According to r²SCAN+D3(BJ), Mo3 Nb1 Se6 Te2 in P3m1, #156 (at 6 GPa) has a calculated band gap Eg of 0.0 eV.
At the hybrid DFT (HSE06) level, Ag2 Au1 Rb1 S2 in C2/m, #12 (C2/m order with 67% unlike pairs) shows a calculated band gap Eg of 2.8 eV.
In the lab, unstrained As2 S2 Se1 (amorphous) shows an optical gap of 1.79 eV (298 K, glass; edge at 15% transmission, 0.178 cm thick (absorption about 8 cm-1), optical transmission). At the r²SCAN+D3(BJ) level, As2 S2 Se1 in R-3m, #166 (+0.75% biaxial strain in the (0001) plane) shows a calculated band gap Eg of 0.8 eV.
At the DFT (PBEsol) level, Ba1 Cs2 Se4 Zn2 in C2/m, #12 shows a calculated band gap Eg of 1.6 eV.
At the hybrid DFT (HSE06) level, Ag1 Cu4 Dy1 in F-43m, #216 shows a calculated band gap Eg of 0.0 eV.
According to PBEsol+DMFT, NbMo2S4 in C2/m has a calculated band gap Eg of 0.0 eV.
As measured, InSe (P63/mmc) has a band gap of 1.27 eV (300 K, optical absorption). According to GW (G0W0@PBE), beta-indium monoselenide has a calculated band gap Eg of 1.2 eV.
According to DFT (r2SCAN), Ta3Al4 in I4/mmm (on the lattice of Mo3Al4) has a calculated band gap Eg of 0.0 eV.